Computed values

Crystal & Symmetry & Case & experiment & Functional & Remark & Result \\
\hline
AlGaHfMoO$_8$ & Cm & - & - & HSE06@PBE & - & theoretical energy band gap 3.5 eV \\
cadmium thiogallate & C2 & - & CdGa2S4 (I-4): electron mass = 0.21 m_e (single crystal, along c, 10 K, analysis of measured exciton spectra) & mBJ & - & conduction-band effective mass 0.30 mₑ \\
AlIr$_3$ & Pm$\bar{3}$m & neutral iridium antisite on the aluminum site, 32-atom cell & - & r2SCAN & - & DOS within ~0.4 eV of E$_F$ 0.796 states/eV per atom \\
Al$_2$InN$_5$Sc$_2$ & R$\bar{3}$m & - & - & PBEsol & - & lattice parameter along the a axis 3.089 angstrom; lattice parameter c 37.55 angstrom \\
calcium fluoride & I4/mmm & neutral fluorine vacancy defect, under +1% of biaxial strain in the (001) plane, 24-atom cell & - & WC & - & total spin magnetic moment of the cell 1 μ_B; maximum local spin moment 0.026 μ_B \\
NbSSe & R3m & freestanding sheet, 4 layers & - & PBE+D3(BJ) & - & average nearest-neighbor distance ⟨d$_{NN}$⟩ 2.507 angstrom; thickness between the outermost atoms 21.56 angstrom; mean spacing of neighbouring layers 6.103 angstrom \\
InGa2As3 & Imm2 & (100) surface, 6.1 Å film & - & PET-MAD-S 1.6+D3(BJ) (machine-learned potential) & - & surface energy per unit area 0.8 J m-2 \\
Ge$_2$N$_4$Si(010) slab & P2$_1$/m & 7.6 Å film & - & PET-OMAD-S (machine-learned potential) & - & surface energy per unit area 2.3 J m-2 \\
Co$_3$O$_6$PdPt$_2$(010) slab & C2/m & 8.4 Å film & - & SevenNet-0 (machine-learned potential) & - & surface energy per unit area 0.7 J m-2 \\
GaInSSe & R3m & freestanding sheet, 2 layers & - & PBE0@PBE & - & theoretical energy band gap 2.6 eV \\
AuPd & R$\bar{3}$m & neutral gold vacancy defect, under +1% of biaxial strain in the (0001) plane ({111} on the underlying cubic axes), 32-atom cell & - & PBEsol & - & average nearest-neighbor outward relaxation at the defect site -0.050 angstrom; largest atomic shift in the host crystal 0.068 angstrom \\
B$_2$HfTa(110) slab & P4/mmm & 9.3 Å film & - & PET-OMAD-S (machine-learned potential) & - & surface energy per unit area 2.1 J m-2 \\
Bi$_2$Sb$_4$Se$_3$Te$_6$ & - & substitutional tin impurity at the antimony site (site 1 of 2) in a sheet, 12.5% Sn & - & AM05 & doubtful & total spin magnetic moment of the cell 0.119 μ_B; maximum local spin moment 0.019 μ_B \\
Ga5P2As3 & Cm & - & - & PBEsol & - & lattice parameter along the a axis 6.820 angstrom; unit-cell edge length b 3.940 angstrom; lattice parameter c 16.23 angstrom \\
Al$_3$IrRh$_2$ & P$\bar{3}$m1 & - & - & PBEsol & - & DOS within ~0.4 eV of E$_F$ 0.302 states/eV per atom \\
ZrNb3 & Cmmm & (010) surface, 4.8 Å film & - & PBEsol & - & DOS within ~0.2 eV of E$_F$ 1.486 states/eV per atom \\
CdAl2S4 & C2 & - & CdAl2S4 (I-4): band gap = 3.82 eV (single crystal, 295 K, transmittance and reflectance) & HSE06@PBE & - & theoretical energy band gap 3.9 eV \\
HfZrS4 & C2/m & sheet, 2 layers & - & PBE+D3(BJ) & - & electron affinity 5.3 eV \\
L11 CuNi(11$\bar{2}$0) slab & R$\bar{3}$m & 6.2 Å film & - & r2SCAN & doubtful: it includes the strain energy of another functional's geometry & surface energy per unit area 2.3 J m-2 \\
B2 RuAl & Pm-3m & (110) surface, 10.5 Å film & - & PBE & - & DOS within ~0.2 eV of E$_F$ 0.956 states/eV per atom \\
PdTeSe & P3m1 & neutral Pd vacancy, 27-atom cell & - & PBE & - & DOS within ~0.4 eV of E$_F$ 0.445 states/eV per atom \\
ordered Sn$_{0.5}$Ge$_{0.5}$Te & R3m & substitutional carbon impurity at the germanium site (site 1 of 2), 1 in 8 & - & PBEsol & - & substitution energy E$_{sub}$ 4.4 eV \\
ordered Zr$_{0.6}$Ti$_{0.4}$N(100) slab & C2/m & 7.1 Å film & - & PBE & - & DOS within ~0.2 eV of E$_F$ 0.491 states/eV per atom \\
MoTa(010) slab & Cmmm & 14.0 Å film & - & LDA & doubtful: it includes the strain energy of another functional's geometry & surface energy per unit area 2.9 J m-2 \\
ordered Si$_{0.5}$Ge$_{0.125}$Sn$_{0.375}$ & P2 & substitutional bismuth impurity at the silicon site (site 1 of 3), 25% Bi & - & LAK & - & DOS within ~0.4 eV of E$_F$ 0.199 states/eV per atom \\
SSeTa & P2$_1$/m & freestanding sheet, 1 layer & - & r²SCAN+D3(BJ) & - & DOS within ~0.2 eV of E$_F$ 0.467 states/eV per atom \\
ordered InI$_{0.25}$Cl$_{0.75}$ & - & freestanding sheet & - & PBE & doubtful & E$_{vac}$ − E$_{VBM}$ 4.8 eV \\
skippenite (Bi2Se2Te) & R-3m & sheet, 1 layer & - & rev-vdW-DF2 & - & E$_{vac}$ − E$_{VBM}$ 6.2 eV \\
GeSe$_6$Sn$_2$ & C2/m & freestanding sheet, 3 layers & - & PBE+D3(BJ) & - & cleavage energy 0.4 J m-2 \\
L10-ordered GaMn & - & - & - & PBE & - & DOS within ~0.2 eV of E$_F$ 0.470 states/eV per atom; average band velocity magnitude at E$_F$ 5.193 10⁵ m/s; spin polarisation of the electronic states near the Fermi level -28.12 %; maximum local spin moment 2.473 μ_B \\
tetratantalum hafnium pentacarbide(100) slab & C2/m & 4.6 Å film & - & r2SCAN & - & DOS within ~0.2 eV of E$_F$ 0.489 states/eV per atom \\
ordered Mg$_{0.5}$Zn$_{0.5}$Te(11$\bar{2}$0) slab & R3m & 8.8 Å film & - & r2SCAN & - & average nearest-neighbor distance ⟨d$_{NN}$⟩ 2.647 angstrom; slab thickness d between the centres of the outermost atoms 7.326 angstrom; shortest interatomic distance 2.585 angstrom \\